DFT results

| crystal | symmetry | case | theory | remark | result | observed |
|---|---|---|---|---|---|---|
| TiCo2Zn3 | Cmmm | on the lattice of MnCo2Zn3 | r²SCAN | - | density of states N(E) averaged over approximately E_F ± 0.2 eV 0.749 states/eV per atom | - |
| NaBaHgBi | F-43m | - | r²SCAN | - | theoretical E_g 1.0 eV | - |
| pyrite-type PbO₂ | - | under biaxial strain of -0.5% in the (001) plane | mBEEF | - | V/N 13 Å³ per atom | unstrained PbO2 (P42/mnm): volume 13.88 Å³/atom (diffraction) |
| FeCoNi3 | R3m | - | GGA-PBEsol | - | magnetic moment 1.2 μ_B/atom | - |
| Ge1 Zn3 | Immm, No. 71 | - | WC | - | density of states N(E) averaged over approximately E_F ± 0.4 eV 0.297 states/eV per atom | - |
| ordered GaP₀.₆As₀.₄ | C2, No. 5 | under biaxial strain of -2% in the (010) plane | rSCAN | doubtful | average electron effective mass 0.30 mₑ | - |
| Hg1 Te1 | P4₂/mnm, No. 136 | - | rSCAN | doubtful: it includes the strain energy of another functional's geometry | formation energy from the elements -0.2 eV per atom | Hg1 Te1 (cubic, F-43m): formation enthalpy -32.2 kJ/mol (298 K) |
| Co4 Ga1 | I4/m, No. 87 | under biaxial strain of -1.2% in the (001) plane | GGA-PBEsol | - | V/N 11 Å³ per atom | - |
| BaAu2SiS3Se | P1 | - | GGA-PBEsol | - | median optical transition energy E_med 4.747 eV | - |
| Sr2Fe2O5 | Pbcm | +0.8% uniaxial strain along [010] | HSE | - | max. atomic spin moment m_s 4.147 μ_B | unstrained Sr2Fe2O5 (Pnma): ordered moment 4.5 μB (for Fe, 77 K) |
| Cu3 Ni2 Pt1 | Amm2, No. 38 | - | r²SCAN | - | a 4.198 Å; lattice constant b 2.605 Å; cell length c 13.06 Å; ρ 11.70 g/cc; avg. NN distance r_NN 2.479 Å; shortest Pt nearest-neighbour distance 2.581 Å | - |
| Au1 Bi2 Cu1 Te6 | Cm, No. 8 | ε_[001] = +0.8%, uniaxial | CHGNet 0.3.0 (machine-learned potential) | doubtful: it relaxed to a cell whose proportions differ from the given one's by over 8% | V/N 33 Å³ per atom | - |
| Br2 Li4 O1 | I4/mmm, No. 139 | under biaxial strain of -1% in the (110) plane | AM05 | doubtful | orientationally averaged effective hole mass (harmonic average) 1.647 mₑ | - |
| Ca8 Ir1 | Fm3̄m, No. 225 | - | GGA-PBEsol | - | V/N 37 Å³ per atom | - |
| Ge5 Ni4 V2 | Ibam, No. 72 | ε_[100] = -1%, uniaxial | GGA-PBEsol | - | V/N 13 Å³ per atom | - |
| Cl4 Hf2 Se1 Te3 | Cm, No. 8 | - | r2SCAN+D3(BJ) | - | average electron effective mass 0.32 mₑ | - |
| Fe1 Sb1 Ta1 | P6₃mc, No. 186 | - | SevenNet-0 (machine-learned potential) | - | formation energy from the elements -0.1 eV per atom | - |
| Cs1 I6 K4 Rb1 | C2/m, No. 12 | - | HSE | - | V/N 49 Å³ per atom | - |
| Al5 Fe4 Ir1 | P4/mmm, No. 123 | under biaxial strain of -0.8% in the (001) plane | GGA-PBEsol | - | relative change in the (001) interplanar spacing 0.774 % | - |
| U1 V2 | Fd3̄m, No. 227 | ε_[001] = +4.5%, uniaxial | HISS | - | V/N 16 Å³ per atom | - |
| Sc2IrCoGa4 | Amm2 | - | r²SCAN | - | d_max from Ir to its first coordination shell 2.893 Å | - |
| Hg1 Pb1 Se2 | P4/mmm, No. 123 | - | r²SCAN | - | formation energy from the elements -0.4 eV per atom | - |
| FeNb2S6 | Cm | - | vdW-DF-C09 | doubtful | orientationally averaged effective hole mass (harmonic average) 2.067 mₑ | - |
| Cd3 Mg2 S6 Zn1 | P2/m, No. 10 | -3% uniaxial deformation along [001], cell otherwise fixed | r²SCAN | doubtful: the cell's symmetry or starting geometry may have kept it from a lower structure | avg. NN distance r_NN 2.616 Å; shortest Cd nearest-neighbour distance 2.626 Å; d_max from Cd to its first coordination shell 2.667 Å | - |
| Li1 O6 Ru1 Y2 | C2/m, No. 12 | - | HLE17 | - | magnetic moment 0.3 μ_B/atom | - |
| Ag1 Al6 Cu2 Pt1 | P3m1, No. 156 | - | GGA-PBEsol | - | V/N 16 Å³ per atom | - |
| Ni1 Pt1 Si2 | Pm, No. 6 | under biaxial strain of -0.8% in the (001) plane | GGA-PBEsol | - | V/N 13 Å³ per atom | - |
| Al8 Cu3 Ru1 | C222, No. 21 | under biaxial strain of +2.4% in the (010) plane | r²SCAN | - | d_max from Cu to its first coordination shell 2.648 Å; relative change in the (010) interplanar spacing -2.578 % | - |
| Ge1 Mg2 S4 | P3̄m1, No. 164 | - | GGA-PBEsol | - | average electron effective mass 0.26 mₑ | - |
| Au2 V1 | Cmcm, No. 63 | - | vdW-DF2 | - | magnetic moment 0.0 μ_B/atom | - |
| ordered ZnS₀.₅Se₀.₂₅Te₀.₂₅ | Pm, No. 6 | - | HSE | - | average electron effective mass 0.18 mₑ | - |
| Ag1 Cr1 Li1 O4 | I4̄, No. 82 | - | PBEsol+DMFT | - | long-time d-shell moment in the paramagnet (maximum over sites) 0.000 μ_B; maximum instantaneous local moment of a d shell 1.687 μ_B | - |